First-principles data

TiSc2Mg (Cmmm) by r²SCAN+D3(BJ) -> volume 21.6 Å³ per atom
AuBa2O2Cl (R-3m) by DFT-PBEsol -> volume 25.2 Å³ per atom
Na2K2OSe (P4mm) by DFT-PBEsol -> volume 22.2 Å³ per atom
WHf2N (Immm) by DFT-r2SCAN -> volume 16.0 Å³ per atom
Ca3Ga3Si2TaO14 (P321) by DFT-PBEsol -> volume 12.2 Å³ per atom [experimental value: volume = 12.35 Å³/atom (diffraction)]
Ba2Cu3S5 (Cmmm) by HISS (remark: doubtful: it relaxed to a cell whose proportions differ from the given one's by over 8%) -> volume 24.9 Å³ per atom
Mg3ZnO4 (R-3m) by DFT-r2SCAN -> volume 9.4 Å³ per atom
HfCo2Si2 (Fmmm) by DFT-PBEsol (remark: doubtful: it relaxed to a cell whose proportions differ from the given one's by over 8%) -> volume 13.0 Å³ per atom
MnFeIn2 (Fm-3m) by DFT-HSE06 -> volume 18.9 Å³ per atom
SrRaF2 (R-3m) by r²SCAN+rVV10 -> volume 29.7 Å³ per atom
spinel cadmium indium oxide, -2.4% biaxial strain in the (111) plane by DFT-PBEsol -> volume 13.5 Å³ per atom [experimental value: unstrained CdIn2O4 (Fd-3m): volume = 13.75 Å³/atom (diffraction)]
Al2AuAgS4 (I-4) by DFT-r2SCAN -> volume 21.0 Å³ per atom
AlGa3Sr2 (Cm) by r²SCAN+SOC -> volume 23.7 Å³ per atom
AlIn3As2Sb2 (P3m1), at 4 GPa by HISS+SOC -> volume 27.9 Å³ per atom
TaNb2W2Ru (Cmmm) by r²SCAN+SOC -> volume 16.4 Å³ per atom
AlGaPbSe4 (P4/nbm) by MS0 -> volume 26.9 Å³ per atom
NaBeP (P4/nmm) by DFT-r2SCAN -> volume 15.6 Å³ per atom
YZnGa (P63mc), at 8 GPa by PET-OMAD-S (machine-learned potential) -> volume 17.7 Å³ per atom
CuIn3Sb2S2 (P-4m2) by PBEsol+D3(BJ) -> volume 26.0 Å³ per atom
Nb3MoO6 (R3) by DFT-PBEsol -> volume 11.1 Å³ per atom
aluminium sulphide (Al2S3) (I41md) by DFT-HSE06 -> volume 24.2 Å³ per atom
NbRb2SeCl5 (I4mm), at 2 GPa by PET-MAD-S 1.6 (machine-learned potential) -> volume 26.4 Å³ per atom
GaAuV (P-62m) by BEEF-vdW (remark: not the ground state) -> volume 16.8 Å³ per atom
GaPt2CaSr (Imm2), -1.5% biaxial strain in the (010) plane by DFT-HSE06 -> volume 22.2 Å³ per atom
η-trimanganese dinitride, -1.6% uniaxial strain along [001] by DFT-PBEsol -> volume 9.1 Å³ per atom
TiCoAl5 (P4/mmm) by PET-OMat-S (machine-learned potential) -> volume 15.4 Å³ per atom
Sn2HfTe6 (P-3m1), +1% biaxial strain in the (0001) plane by r²SCAN+D3(BJ) -> volume 32.5 Å³ per atom
KZnP (P63/mmc) by MACE-MPA-0 (machine-learned potential) -> volume 25.4 Å³ per atom [experimental value: volume = 24.48 Å³/atom (diffraction)]
Lu2S2Te (Immm) by DFT-r2SCAN -> volume 28.3 Å³ per atom
PdPtSe4 (C2/m), -1.5% biaxial strain in the (100) plane by r²SCAN+D3(BJ)-ATM -> volume 20.5 Å³ per atom
Cd2CsRbAs2 (P-3m1) by DFT-r2SCAN -> volume 33.8 Å³ per atom
PtCo2Mn (P4/mmm) by DFT-r2SCAN -> volume 13.1 Å³ per atom